Calculated properties

orthorhombic Li₂MgTiO₄ in Pmn2₁, no. 31; DFT-r2SCAN; high-frequency dielectric constant ε∞: 3.10; lowest optical phonon frequency at Γ: 137 cm^-1; highest Γ-point phonon frequency including LO–TO splitting: 858 cm^-1; average polar-mode frequency ⟨ω⟩: 442 cm^-1
tetragonal SrSm₂Se₄ in I4̄2d, no. 122; HSEsol; high-frequency dielectric constant ε∞: 7.78; lowest optical phonon frequency at Γ: 68 cm^-1; highest Γ-point phonon frequency including LO–TO splitting: 215 cm^-1
monoclinic Sc₄TiO₈ in Cm, no. 8; DFT-r2SCAN; high-frequency dielectric constant ε∞: 4.19; lowest optical phonon frequency at Γ: 49 cm^-1; highest Γ-point phonon frequency including LO–TO splitting: 823 cm^-1; average polar-mode frequency ⟨ω⟩: 102 cm^-1
TiGeO4 in Pmmm; DFT-r2SCAN; high-frequency dielectric constant ε∞: 5.48; lowest optical phonon frequency at Γ: 20 cm^-1; highest Γ-point phonon frequency including LO–TO splitting: 847 cm^-1; lowest polar phonon frequency: 20 cm^-1
monoclinic BaMg₃GeN₄ in Cm, no. 8; DFT-r2SCAN; high-frequency dielectric constant ε∞: 5.58; lowest optical phonon frequency at Γ: 89 cm^-1; highest Γ-point phonon frequency including LO–TO splitting: 769 cm^-1
cubic BaAgTiNbO₆ in F4̄3m, no. 216; DFT-HSE06; high-frequency dielectric constant ε∞: 5.66; lowest optical phonon frequency at Γ: -214 cm^-1; highest Γ-point phonon frequency including LO–TO splitting: 856 cm^-1
ZnAlON in Pna21; r2SCANh; high-frequency dielectric constant ε∞: 4.00; lowest optical phonon frequency at Γ: 116 cm^-1; highest Γ-point phonon frequency including LO–TO splitting: 902 cm^-1
orthorhombic Mg₂ZnS₃ in Cmc2₁, no. 36; DFT-r2SCAN; high-frequency dielectric constant ε∞: 4.22; lowest optical phonon frequency at Γ: 81 cm^-1; highest Γ-point phonon frequency including LO–TO splitting: 416 cm^-1
CuCo4InSe8 in F-43m; DFT-r2SCAN; high-frequency dielectric constant ε∞: 16.92; min. optical phonon freq.: 93 cm^-1; highest Γ-point phonon frequency including LO–TO splitting: 294 cm^-1; maximum refractive index n over all polarization directions: 4.11; average Born effective charge of In: 2.33 e
trigonal NiTa₂O₆ in P321, no. 150; HSE06, on the structure from r2SCAN+U; high-frequency dielectric constant ε∞: 4.88
Gd2Si2O7 in P-1; HSE06, on the structure from r2SCAN; high-frequency dielectric constant ε∞: 3.25
trigonal In₂AlP₃ in P3m1, no. 156; r2SCANh; high-frequency dielectric constant ε∞: 8.24; lowest optical phonon frequency at Γ: 53 cm^-1; highest Γ-point phonon frequency including LO–TO splitting: 462 cm^-1
rhombohedral ZnTi₃O₇ in R3, no. 146; r2SCANh; high-frequency dielectric constant ε∞: 5.06; lowest optical phonon frequency at Γ: 140 cm^-1; highest Γ-point phonon frequency including LO–TO splitting: 873 cm^-1
orthorhombic BiAsO₃ in Pnn2, no. 34; DFT-r2SCAN; high-frequency dielectric constant ε∞: 4.72
orthorhombic BiScS₃ in Pnma, no. 62; r2SCANh; high-frequency dielectric constant ε∞: 9.03; lowest optical phonon frequency at Γ: 34 cm^-1; highest Γ-point phonon frequency including LO–TO splitting: 375 cm^-1
orthorhombic BaWO₃F₂ in Pmn2₁, no. 31; DFT-HSE06; high-frequency dielectric constant ε∞: 2.82; lowest optical phonon frequency at Γ: 26 cm^-1; highest Γ-point phonon frequency including LO–TO splitting: 991 cm^-1
monoclinic Al₂O₃ in C2/m, no. 12; DFT-r2SCAN; high-frequency dielectric constant ε∞: 2.35; lowest optical phonon frequency at Γ: 100 cm^-1; highest Γ-point phonon frequency including LO–TO splitting: 982 cm^-1 [measured: Al2O3 (phase not stated): electronic permittivity 3.1]
Pb3W2O9 in R-3m; r2SCANh; high-frequency dielectric constant ε∞: 6.19; lowest optical phonon frequency at Γ: -125 cm^-1; highest Γ-point phonon frequency including LO–TO splitting: 906 cm^-1
cubic Ni₂SiO₄ in Fd3̄m, no. 227; HSE06, on the structure from r2SCAN+U; high-frequency dielectric constant ε∞: 3.80
CrNbO4 in C2/m; PBEsol+U; high-frequency dielectric constant ε∞: 5.49; lowest optical phonon frequency at Γ: 106 cm^-1; highest Γ-point phonon frequency including LO–TO splitting: 974 cm^-1; static birefringence: 1.20; lowest polar phonon frequency: 173 cm^-1
orthorhombic LiMgNbO₄ in Imma, no. 74; r2SCANh; high-frequency dielectric constant ε∞: 3.56; lowest optical phonon frequency at Γ: -99 cm^-1; highest Γ-point phonon frequency including LO–TO splitting: 815 cm^-1
Pb2Bi2Ti4O13 in Imm2; r2SCANh; high-frequency dielectric constant ε∞: 6.56; lowest optical phonon frequency at Γ: -86 cm^-1; highest Γ-point phonon frequency including LO–TO splitting: 864 cm^-1
HfTeO4 in Pca21; DFT-r2SCAN; high-frequency dielectric constant ε∞: 4.86
monoclinic Cr₂TiO₅ in C2/c, no. 15; PBEsol+U; high-frequency dielectric constant ε∞: 7.12; lowest optical phonon frequency at Γ: 71 cm^-1; highest Γ-point phonon frequency including LO–TO splitting: 770 cm^-1; static birefringence: 5.23; lowest polar phonon frequency: 71 cm^-1
Cs4Al2O4(O2) in C2/m; r2SCAN0; high-frequency dielectric constant ε∞: 2.68; lowest optical phonon frequency at Γ: -10 cm^-1; highest Γ-point phonon frequency including LO–TO splitting: 949 cm^-1
TiTa2O4N2 in P-1; r2SCANh; high-frequency dielectric constant ε∞: 7.12; lowest optical phonon frequency at Γ: 98 cm^-1; highest Γ-point phonon frequency including LO–TO splitting: 849 cm^-1
LiGaTiSiO6 in Cm; DFT-PBEsol; high-frequency dielectric constant ε∞: 4.63; lowest optical phonon frequency at Γ: 104 cm^-1; highest Γ-point phonon frequency including LO–TO splitting: 893 cm^-1; static birefringence: 2.47; lowest polar phonon frequency: 104 cm^-1
Ruddlesden–Popper Sr3Ti2O7 in I4/mmm; DFT-r2SCAN; high-frequency dielectric constant ε∞: 4.90; lowest optical phonon frequency at Γ: 85 cm^-1; highest Γ-point phonon frequency including LO–TO splitting: 743 cm^-1; lowest polar phonon frequency: 93 cm^-1; static birefringence: 8.24 [measured: electronic permittivity 4.7 (powder, infrared reflectivity fit)]
monoclinic HfTi₂GeO₈ in C2, no. 5; DFT-r2SCAN; high-frequency dielectric constant ε∞: 5.53; lowest optical phonon frequency at Γ: 128 cm^-1; highest Γ-point phonon frequency including LO–TO splitting: 857 cm^-1; average polar-mode frequency ⟨ω⟩: 239 cm^-1
monoclinic Ti₂SnO₆ in C2/m, no. 12; B3LYP; high-frequency dielectric constant ε∞: 4.68; lowest optical phonon frequency at Γ: -38 cm^-1; highest Γ-point phonon frequency including LO–TO splitting: 787 cm^-1
trigonal Mg₃Al₂N₄ in P3̄m1, no. 164; DFT-HSE06; high-frequency dielectric constant ε∞: 4.59; lowest optical phonon frequency at Γ: 154 cm^-1; highest Γ-point phonon frequency including LO–TO splitting: 915 cm^-1
monoclinic SrGa₄ThN₆ in Cm, no. 8; DFT-PBEsol; high-frequency dielectric constant ε∞: 6.67; lowest optical phonon frequency at Γ: 82 cm^-1; highest Γ-point phonon frequency including LO–TO splitting: 749 cm^-1; average polar-mode frequency ⟨ω⟩: 194 cm^-1